r2SCAN run on intermetallic LaY2In2 in No. 127 finished: n(La 5d) per atom summed over filled states = 2.2, mean energy of the filled lanthanum 5d states measured from the Fermi level = -1.06 eV, n(La 4f) per atom summed over filled states = 0.1, mean energy of the filled lanthanum 4f states measured from the Fermi level = -0.71 eV, n(Y 4d) per atom summed over filled states = 2.0, mean energy of the filled yttrium 4d states measured from the Fermi level = -1.38 eV
r2SCAN+U run on MoNaO7P2 in No. 14 finished: volume = 12.5 A^3/atom [lab value: volume 12.38 Å³/atom (diffraction)]
r2SCAN+rVV10 shifted to the HSE06 gap run on potassium silver sulfide (KAgS) in No. 62 finished: direct absorption onset at α = 1 μm⁻¹ = 3.41 eV, calculated absorption onset energy minus bandgap = 0.17 eV, direct absorption onset at α = 10 μm⁻¹ = 3.63 eV, α_dir(589 nm) = 0.00 per μm, ideal solar cell efficiency η (thickness L = 0.5 μm, direct absorption) = 1.6 %
r2SCAN+U run on zinc iron iridium oxide (Zn2FeIrO6) in No. 14 finished: ρλ along the worst axis = 478 ×10⁻¹⁶ Ω m², degree of transport spin polarisation = 100 %
r2SCAN+rVV10 shifted to the HSE06 gap run on C8H9NO9Zn in No. 2 finished: direct absorption onset at α = 1 μm⁻¹ = 3.71 eV, calculated absorption onset energy minus bandgap = 0.02 eV, direct absorption onset at α = 10 μm⁻¹ = 3.81 eV, α_dir(589 nm) = 0.00 per μm, ideal solar cell efficiency η (thickness L = 0.5 μm, direct absorption) = 0.5 %
r2SCAN+rVV10 run on La6Au2PN in P21/c finished: formation energy per atom = -1.01 eV per atom
r2SCAN run on ordered Ba0.5Sr0.5Zn5 in No. 47 finished: L* = 85, CIELAB a* = -1, yellowness (b*) = -3, CIELAB chroma C* = 3
r2SCAN run on intermetallic HfZrBi in No. 62 finished: average interband contribution to Im(ε) in the 800–2500 nm range = 32